Simulation summary

When In4N3As (Amm2) (+1% biaxial strain in the (010) plane) is calculated with PBEsol, the D(E) averaged from about 0.2 eV below to about 0.2 eV above EF is 0.125 states/eV per atom. We ran r2SCAN on Co2CuPtAl4 (P1) and found that its theoretical band gap is 0.00 eV. When L12 PtCu3 (under 5 GPa) is calculated with PBE, the volume is 12.6 Å³ per atom. We ran PBE on BaSrNb2O6 (P4/mmm) and found that its volume is 13.7 Å³ per atom. We ran PBEsol on Ti2MoVSi4 (Pmm2) (ε_biax = +3% in the (010) plane) and found that its D(E) averaged from about 0.2 eV below to about 0.2 eV above EF is 0.718 states/eV per atom. We ran PET-OMat-S (machine-learned potential) on BaSrHf2O6 (P4/mmm) (+3.6% shear strain between [110] and [001]) and found that its strain energy per atom is 4.942 meV per atom and its shear stress σs is 3.037 GPa. We ran r²SCAN+D3(BJ) on CdSn2ZnO4 (Pmm2) (under 6 GPa) and found that its length of lattice vector a is 5.362 Å, its unit-cell parameter b is 5.427 Å, its cell length c is 3.988 Å, its crystal density is 6.856 g cm⁻³ and its mean nearest-neighbour (NN) spacing is 2.060 Å. When In3GaSe3S (P3m1) (ε_biax = +1.6% in the (0001) plane) is calculated with HSE06@PBE, the theoretical band gap is 0.69 eV. We ran revPBE on rock salt PbTe and found that its polycrystalline longitudinal elastic wave velocity vl is 2.928 km/s, its polycrystalline shear wave velocity is 1.723 km/s and its Debye temperature (elastic) is 171.9 K. In the lab, PbTe (Fm-3m) shows a longitudinal speed of sound of 2910 m/s (300 K, ultrasonic pulse-echo), a transverse speed of sound of 1600 m/s (NaCl type) and a Debye temperature of 136 K (from elastic constants, ultrasonic wave velocity). When MnGeTe2 (Pmmm) is calculated with PBEsol, the enthalpy of formation is -0.03 eV per atom. When α-WP2 (ε_biax = -1% in the (001) plane) is calculated with PBE, the theoretical band gap is 0.00 eV. When unstrained WP2 (Cmc21) is measured, the band gap is 0 eV (a metal, no gap). When Sn2BiTaO6 (Pmm2) is calculated with rev-vdW-DF2, the enthalpy of formation is -1.83 eV per atom. When MnAl2Te4 (Fmm2) (ε_biax = -2.4% in the (001) plane) is calculated with PBE, the max. atomic spin moment ms is 4.567 Bohr magnetons. When AlW (Cmmm) (keeping the TiW lattice) is calculated with PBEsol, the theoretical band gap is 0.00 eV. We ran PET-OMat-S (machine-learned potential) on cristobalite-type BPO4 and found that its single-crystal elastic constant C44 is 81.26 GPa, its Poisson's ratio (Voigt–Reuss–Hill average) is 0.090, its polycrystalline longitudinal elastic wave velocity vl is 7.527 km/s, its polycrystalline shear wave velocity is 5.053 km/s and its Debye temperature (elastic) is 739.0 K. When 3R-CuInO2 is calculated with PBEsol, the volume is 13.6 Å³ per atom. In experiments on it, the volume is 13.60 Å³/atom (diffraction). When TaWMo2Se8 (P3m1) is calculated with GFN1-xTB (tight binding), the volume is 19.3 Å³ per atom. We ran PBE on ordered AlP0.6As0.4 (R3m) (remark: doubtful: it includes the strain energy of another functional's geometry) and found that its enthalpy of formation is -0.56 eV per atom. When NiMo (P2/m) is calculated with WC (remark: without LO-TO splitting), the maximum zone-center phonon frequency (no LO-TO splitting) is 271 1/cm. When Sb (Im-3m) is calculated with rVV10, the theoretical band gap is 0.00 eV. In the lab, Sb (amorphous) shows a band gap of 0.1 eV. When CdZn2SSe2 (Cm) (uniaxially strained by -1% along [100]) is calculated with HSE06@PBE, the theoretical band gap is 1.91 eV. We ran PBE on Ni2AsBr (P-6m2) (under 10 GPa) and found that its D(E) averaged from about 0.2 eV below to about 0.2 eV above EF is 0.634 states/eV per atom and its average vF is 3.571 10⁵ m/s. When TiSi2C3 (P3m1) (at 20 GPa) is calculated with PBEsol, the volume is 9.7 Å³ per atom. When Cu (Fm-3m) is calculated with r2SCAN, the single-crystal elastic constant C44 is 91.86 GPa, the Poisson's ratio (Voigt–Reuss–Hill average) is 0.343, the polycrystalline longitudinal elastic wave velocity vl is 5.105 km/s, the polycrystalline shear wave velocity is 2.496 km/s and the Debye temperature (elastic) is 370.1 K. In the lab, it shows a C44 of 75.4 GPa (single crystal, 298 K, adiabatic), a Poisson's ratio of 0.326, a longitudinal speed of sound of 5.01 km/s (approximate), a transverse speed of sound of 2.294 km/s (fcc, resonant ultrasound spectroscopy) and a Debye temperature of 315 K (fcc). When BaCaTi2O6 (Amm2) is calculated with SevenNet-0 (machine-learned potential), the volume is 12.7 Å³ per atom. When WMoP2I2 (Pmc21) is calculated with r²SCAN+D3(BJ), the volume is 22.5 Å³ per atom. When TaMoP2Cl2 (P-6m2) (under 1 GPa) is calculated with PBE+D3(BJ), the D(E) averaged from about 0.2 eV below to about 0.2 eV above EF is 0.653 states/eV per atom. We ran LDA on MnAu (Pm-3m) (keeping the MnZn lattice) and found that its D(E) averaged from about 0.2 eV below to about 0.2 eV above EF is 0.991 states/eV per atom, its average vF is 3.668 10⁵ m/s, its spin polarisation near the Fermi level is -59.41 %, its single-crystal elastic constant C11 is 407.1 GPa, its single-crystal elastic constant C12 is 417.5 GPa and its single-crystal elastic constant C44 is 205.8 GPa. We ran PBEsol on RbCoF3 (Pm-3m) and found that its VRH shear modulus G is 36.51 GPa, its E_Hill is 95.47 GPa and its max. atomic spin moment ms is 2.542 Bohr magnetons. Measurements on it find a shear modulus of 39.68 GPa (cubic perovskite, 295 K, Hill average of single-crystal elastic constants, ultrasonic pulse). Measurements on RbCoF3 (phase not stated) find an ordered moment of 3 μB (for Co, 4.2 K). We ran r2SCAN on CdZnSeS (Pmm2) (-3% biaxial strain parallel to (001), zero out-of-plane strain) and found that its theoretical smallest direct gap is 1.592 eV. When Cd0.5Zn0.5S0.5Se0.5 (wurtzite, P63mc) is measured, the band gap is 2.43 eV (film, 300 K, optical transmission). We ran revTPSS on In2GaAlSe6 (R3) and found that its theoretical band gap is 0.00 eV. When Sb2Se2Te (R-3m) (+2% biaxial strain parallel to (0001), zero out-of-plane strain) is calculated with PBE+D3(BJ) (remark: without LO-TO splitting), the maximum zone-center phonon frequency (no LO-TO splitting) is 183 1/cm.